Computed values

DFT-r2SCAN predicts that NaBaP in P-62m, #189 has a ρ_calc of 3.72 g cm⁻³, a ΔE vs. competing phases of -72 meV atom⁻¹ and an energy of cohesion of 3.15 eV per atom.

DFT-r2SCAN gives LaPt3P in P4/nmm, #129 a net spin moment of 0.00 μB/atom.

r2SCAN+D4 gives USb2O6 in C2/m, #12 a ρ_calc of 7.17 g cm⁻³ and a ΔE vs. competing phases of 10 meV atom⁻¹.

vdW-DF-cx predicts that monoclinic KClO3 in P21/m has a formation energy of -0.83 eV per atom. Experimentally, it has a formation enthalpy of -93.5 kcal/mol, or -0.8109 eV/atom (monoclinic, 298 K).

DFT-r2SCAN predicts that Na5V3O8 in P1 has a formation energy of -2.28 eV per atom.

DFT-r2SCAN predicts that Cs2Ga2GeAs4 in Ima2, #46 has a volume of 29.9 A^3/atom.

r2SCAN+U gives SrCaMn2O6 in P312, #149 a ρ_calc of 4.13 g cm⁻³ and a ΔE vs. competing phases of 47 meV atom⁻¹.

r2SCAN+U+rVV10 predicts that Rb3Fe2Br2Cl7 in Cm has a volume of 27.3 A^3/atom.

r2SCAN+rVV10 gives BaS2 in C2/c, #15 a B0 of 40 GPa.

PBE against the same mixture predicts that GeF2 in P212121, #19 (compare: mixture) has an E(compound) − E(competing-phase mixture) in DFT-PBE of -53 meV atom⁻¹.

DFT-PBE predicts that LiMn(TeO3)2 in P21/c, #14 has a ρ_calc of 5.36 g cm⁻³, a ΔE vs. competing phases of 73 meV atom⁻¹ and an energy of cohesion of 4.22 eV per atom.

spin-polarised G0W0@HSE06 (with PBEsol+U's spin-orbit coupling added) gives ZnMn2OF4 in Imm2, #44 (start: HSE06) a QP band gap Eg (G0W0/HSE06, with SOC) of 5.64 eV, an exchange splitting of the conduction band minimum from G0W0 on top of HSE06 including spin-orbit coupling of 0.00 eV and an energy of the lowest unoccupied d state above the CBM (G0W0 on HSE06, with SOC) of 3.01 eV.

r2SCAN+rVV10 gives VOBr2 in Imm2, #44 a computed smallest direct gap of 1.67 eV.

DFT-r2SCAN gives RbO4 in I422, #97 (remark: the magnetic order is undecided) a net spin moment of 0.20 μB/atom.

DFT-r2SCAN gives Ta3Ni2C3 in I4/mmm, #139 a formation energy of -0.47 eV per atom.

DFT-PBE predicts that CsSrBr3 in Cmcm, #63 has a formation energy of -2.04 eV per atom.

r2SCAN+U gives FeSiF6 in P-1, #2 a formation energy of -3.11 eV per atom.

r2SCAN+U gives MgV4O5 in P3m1, #156 a net spin moment of 0.00 μB/atom.

DFT-r2SCAN gives HfMnIr2 in Fm-3m, #225 a maximum magnetic moment on an individual atom of 4.09 Bohr magnetons, a magnetization of 0.92 T, an absolute spin polarisation at the Fermi level of 78 % and an energy of the lowest non-ferromagnetic order relative to the ferromagnetic state of 75 meV per magnetic atom.

DFT-r2SCAN predicts that KNaTi2O4 in R-3m, #166 (remark: the magnetic order is undecided) has a net spin moment of 0.00 μB/atom.

DFT-HSE06 gives 3R-CuRhO2 a computed band gap of 2.27 eV. When CuRhO2 (R-3m) is measured, the optical gap is 1.9 eV (roughly, at an unstated temperature, by diffuse reflectance, on a powder).

r2SCAN+U predicts that Cr2O2F3 in C2/c, #15 (remark: the magnetic order is undecided) has a net spin moment of 0.71 μB/atom.

DFT-r2SCAN predicts that Cr2Th3P2O4 in I4/mmm, #139 has a ρ_calc of 8.72 g cm⁻³, a ΔE vs. competing phases of -25 meV atom⁻¹, an energy of cohesion of 6.64 eV per atom and an electronic density of states at the Fermi level N(EF) of 0.09 per eV per atom.

r2SCAN+U gives CsCoFeO4 in P2221, #17 a maximum magnetic moment on an individual atom of 3.56 Bohr magnetons, a magnetization of 0.00 T and an energy of the lowest non-ferromagnetic order relative to the ferromagnetic state of -566 meV per magnetic atom.

DFT-r2SCAN predicts that CaAu2(CN)4 in C2/m has a ΔE vs. competing phases of 280 meV atom⁻¹.

HSEsol predicts that Hg3Te2S in Imm2, #44 has a computed band gap of 0.00 eV.

DFT-r2SCAN gives PdZn3 in I4/mmm, #139 a formation energy of -0.38 eV per atom.

DFT-r2SCAN predicts that Ni3CoO4 in Pm-3m has a maximum magnetic moment on an individual atom of 2.50 Bohr magnetons and a magnetization of 0.00 T.

r2SCAN+rVV10 predicts that NiMnN in P4/mmm, #123 has a computed band gap of 0.00 eV.

DFT-PBE gives Rb2LiGaF6 in Fm-3m, #225 a formation energy of -2.80 eV per atom.

DFT-r2SCAN predicts that Sr2Ir3Be in P63/mmc, #194 has a volume of 18.3 A^3/atom.

DFT-HSE06 predicts that BeAl3ZrN5 in R3m has a computed smallest direct gap of 3.61 eV.